Computed values

WCo3Ni4 (space group I4/mmm) was studied in MACE-MPA-0 (machine-learned potential) (remark: without LO-TO splitting), where its ω_max(Γ) equals 238 cm⁻¹.

tetragonal Ca₂NiAu₃Ga₄ (space group P4̄m2, No. 115) was studied in DFT (PBEsol) (remark: without LO-TO splitting), where its ω_max(Γ) equals 226 cm⁻¹.

trigonal silver indium selenide (space group P3m1, No. 156) was studied in PET-OMAD-S (machine-learned potential) (remark: without LO-TO splitting), where its ω_max(Γ) equals 219 cm⁻¹. When AgInSe2 (I-42d) is measured, the highest zone-centre phonon is 219 cm⁻¹ (single crystal, polarised far-infrared reflectivity at room temperature).

tetragonal V₂Fe₃Al (space group P4/mmm, No. 123) was studied in DFT (PBEsol) (remark: without LO-TO splitting), where its ω_max(Γ) equals 389 cm⁻¹.

tetragonal LaAgF₄ (space group P4/mmm, No. 123) was studied in DFT (r2SCAN) (remark: without LO-TO splitting), where its ω_max(Γ) equals 377 cm⁻¹.

hexagonal NiAgPd₃Al (space group P6̄m2, No. 187) was studied in PET-OMat-S (machine-learned potential) (remark: without LO-TO splitting), where its ω_max(Γ) equals 250 cm⁻¹.

Within PET-OMat-S+D3(BJ) (machine-learned potential), monoclinic LaGdH₂I₄ (space group C2/m, No. 12) (remark: without LO-TO splitting) is found to have an ω_max(Γ) of 941 cm⁻¹.

Within WC, trigonal ScInPbI₆ (space group P312, No. 149) (remark: without LO-TO splitting) is found to have an ω_max(Γ) of 202 cm⁻¹.

Within MACE-MPA-0 (machine-learned potential), HfZr3Co4Pt4In4 (space group P-43m) (remark: without LO-TO splitting) is found to have an ω_max(Γ) of 187 cm⁻¹.

rhombohedral Ta₇Ni₆ (space group R3̄m, No. 166) was studied in EAM (force field) (remark: without LO-TO splitting), where its ω_max(Γ) equals 337 cm⁻¹.

tetragonal Co₄Ni₃Ga (space group I4/mmm, No. 139) was studied in MACE-MPA-0 (machine-learned potential) (remark: without LO-TO splitting), where its ω_max(Γ) equals 246 cm⁻¹.

Within MACE-MPA-0 (machine-learned potential), rhombohedral CuInGe₂O₆ (space group R3, No. 146) (remark: without LO-TO splitting) is found to have an ω_max(Γ) of 603 cm⁻¹.

Within SevenNet-0 (machine-learned potential), BaLiZnAl (space group R3m) (remark: without LO-TO splitting) is found to have an ω_max(Γ) of 334 cm⁻¹.

Within PET-OMat-S (machine-learned potential), cubic YAgCuPb (space group F4̄3m, No. 216) (remark: without LO-TO splitting) is found to have an ω_max(Γ) of 144 cm⁻¹.

Within PET-MAD-S 1.6 (machine-learned potential), tetragonal LiAgSn₂Te₂F₂ (space group P4̄m2, No. 115) (remark: without LO-TO splitting) is found to have an ω_max(Γ) of 297 cm⁻¹.

tetragonal ZnGaAlSe₄ (space group I4̄, No. 82) was studied in MACE-MPA-0 (machine-learned potential) (remark: without LO-TO splitting), where its ω_max(Γ) equals 337 cm⁻¹.

Within SevenNet-l3i5 (machine-learned potential), rhombohedral FeNiF₆ (space group R3̄, No. 148) (remark: without LO-TO splitting) is found to have an ω_max(Γ) of 433 cm⁻¹.

monoclinic MgMn₃Hg₂Te₆ (space group C2, No. 5) was studied in PET-OMat-S (machine-learned potential) (remark: without LO-TO splitting), where its ω_max(Γ) equals 244 cm⁻¹.

YSc2Au3 (space group P4/mmm) was studied in PET-OMAD-S (machine-learned potential) (remark: without LO-TO splitting), where its ω_max(Γ) equals 225 cm⁻¹.

C20H20F6O4PS12 (space group P-1) (at 3 GPa) was studied in rVV10 (remark: without LO-TO splitting), where its ω_max(Γ) equals 3115 cm⁻¹.

Within MACE-MPA-0 (machine-learned potential), orthorhombic Pb₃Zn₂Se₂Te₃ (space group Immm, No. 71) (remark: without LO-TO splitting) is found to have an ω_max(Γ) of 149 cm⁻¹.

Within PET-OMat-S (machine-learned potential), tetragonal Cr₃NiAl₄ (space group P4/mmm, No. 123) (remark: without LO-TO splitting) is found to have an ω_max(Γ) of 342 cm⁻¹.

Within MACE-MPA-0 (machine-learned potential), trigonal Os₂Co₃Ge (space group P3̄m1, No. 164) (remark: without LO-TO splitting) is found to have an ω_max(Γ) of 209 cm⁻¹.

Within PET-OMat-S (machine-learned potential), cubic TiFe₄Zn (space group F4̄3m, No. 216) (remark: without LO-TO splitting) is found to have an ω_max(Γ) of 392 cm⁻¹.